Calculated properties

| formula | symmetry | case | functional | remark | calculated smallest direct gap [eV] | experiment |
|---|---|---|---|---|---|---|
| Ga1 In1 O6 Y2 | No. 164 | - | HSE | - | 2.750 | - |
| cubic KTaO₃ | - | (001)-plane biaxial strain: -1.2% | SCAN | - | 3.259 | unstrained KTaO3 (Pm-3m): smallest direct gap = 4.35 eV (single crystal, spectroscopic ellipsometry) |
| Nb1 O5 Ta1 | No. 6 | uniaxially strained by -3% along [001] | vdW-DF-cx | - | 2.519 | - |
| rutile NiF2 | P42/mnm | +1.6% uniaxial strain along [110], other dimensions held | PBEsol+U | - | 4.479 | unstrained NiF2 (P42/mnm): band gap = 9.0 eV |
| cubic perovskite SrTiO₃ | - | Pmmm initial structure | GW (G0W0 from LDA) | - | 3.772 | smallest direct gap = 3.75 eV (cubic perovskite, Γ-Γ) |
| beta-Y2Si2O7 | C2/m | -3% biaxial strain in the (100) plane | mBJ | doubtful: the k-points may have missed a band edge, or a crossing of bands | 7.100 | - |
| Pb2Sn3C5 | C2 | - | LAK | - | 0.209 | - |
| cubic perovskite RbPbCl3 | Pm-3m | - | GLLB-SC | - | 3.513 | - |